Compound	Space group	Case	Theory	Remark	Result	measured
In$_4$AlP$_4$Bi	Cm	-	PBE0	-	calculated energy band gap 0.56 eV	-
Li$_4$Ti$_2$SnSiO$_{10}$	P-4m2	-	WC	doubtful: it includes the strain energy of another functional's geometry	formation energy per atom -2.47 eV/atom	-
Pb6SeTe5	C2/m	+1.2% biaxial strain in the (100) plane	GFN1-xTB (tight binding)	-	average volume per atom 29.5 A^3/atom	-
sodium monoxide	Pnma	-	r²SCAN	-	average electron effective mass 0.35 m0	-
LiFeS2O8	C2/m	at 6 GPa	GGA-PBE	-	largest local magnetic moment (spin contribution) 3.953 μ_B	LiFeS2O8 (P21/c) at ambient pressure: ordered moment 4.33 μB (for Fe, 1.85 K, neutron powder diffraction)
Mg2V2Nb2O9	P-3c1	-	PBE+U	-	lattice parameter a 5.259 Å; cell parameter along the c axis 14.39 Å	-
In6Se5S	-	sheet, +1.2% biaxial strain in its plane	GGA-PBEsol	-	ionization energy 6.01 eV	-
platinum disulphide	P-3m1	-	PBE+D3(BJ)	-	lowest Γ-point phonon frequency excluding acoustic modes (imaginary reported as negative) 292.3 cm⁻¹	-
TaNb$_2$WC$_2$	P3m1	P3m1-type order, 30% pairs of dissimilar atoms	PET-OMAD-S (machine-learned potential)	-	average volume per atom 13.4 A^3/atom	-
Y$_6$ScInN$_8$	R-3m	-	GGA-PBE	-	average volume per atom 14.1 A^3/atom	-
Bi$_2$SeTe$_2$	-	isolated sheet	GGA-PBEsol	-	calculated energy band gap 1.02 eV	-
Eu2AgGe3	Fddd	-	PBE+U	-	net magnetization 2.37 μB per atom	-
Hg$_5$Se$_4$Te	I-4m2	uniaxial ε_[100] = +1.5%, ε$_⊥$ = 0	MACE-MPA-0 (machine-learned potential)	-	elastic strain energy 1.439 meV atom⁻¹; uniaxial tensile stress (negative in compression) 0.950 GPa	-
Pd5RuGe3	Amm2	-	r²SCAN	-	average volume per atom 15.1 A^3/atom	-
Ga$_6$P$_4$SbAs	Pm	-3.6% (001) biaxial strain	revPBE	doubtful: the gap is so narrow that the bands may be inverted	harmonic mean of the directional hole effective masses 0.202 m0	-
Ge$_2$PBr	-	isolated sheet, biaxial in-plane strain ε = +1.2%	GGA-PBEsol	-	ionization energy 5.51 eV	-
L10 titanium monoaluminide	-	ε_[100] = -1%, uniaxial	GGA-PBEsol	-	average volume per atom 15.7 A^3/atom	-
LaTaO4	P21	-	GGA-PBEsol	-	formation energy per atom -3.21 eV/atom	-
Cd$_3$HgTe$_4$	Pm	-	GGA-PBE	-	lattice parameter a 7.657 Å; cell parameter along the b axis 4.674 Å; cell parameter along the c axis 8.073 Å; crystallographic density D$_x$ 6.026 g/cm³; nearest-neighbor distance averaged over all atoms 2.858 Å; conventional unit cell angle β 90.00 deg	-
BaTi$_2$HfO$_6$	P4/mmm	pressurized to 8 GPa	r²SCAN	-	lattice parameter a 3.874 Å; cell parameter along the c axis 7.596 Å; crystallographic density D$_x$ 7.392 g/cm³; nearest-neighbor distance averaged over all atoms 2.050 Å; d$_{min}$(O–first shell) 1.824 Å; longest O–neighbour distance in the first coordination sphere 1.974 Å	-
Hf$_3$TiAl$_2$C$_2$	P3m1	-	r²SCAN	-	lattice parameter a 3.216 Å; cell parameter along the c axis 14.17 Å; crystallographic density D$_x$ 8.652 g/cm³; nearest-neighbor distance averaged over all atoms 2.398 Å; d$_{min}$(Hf–first shell) 2.241 Å; longest Hf–neighbour distance in the first coordination sphere 2.249 Å	-
Cd$_2$AgZn	Fm-3m	-	PET-OMAD-S (machine-learned potential)	-	formation energy per atom 0.00 eV/atom	-
PbSnPBi	R3m	-	PBE+D3(BJ)	-	crystallographic density D$_x$ 6.304 g/cm³; nearest-neighbor distance averaged over all atoms 2.671 Å; lattice parameter a 4.376 Å; cell parameter along the c axis 26.97 Å; mean bond length between the Bi site and its 3 nearest neighbours 2.905 Å	-
Gd2Au2Al6Si3	I4mm	-	PBE+U	-	largest local magnetic moment (spin contribution) 6.960 μ_B	-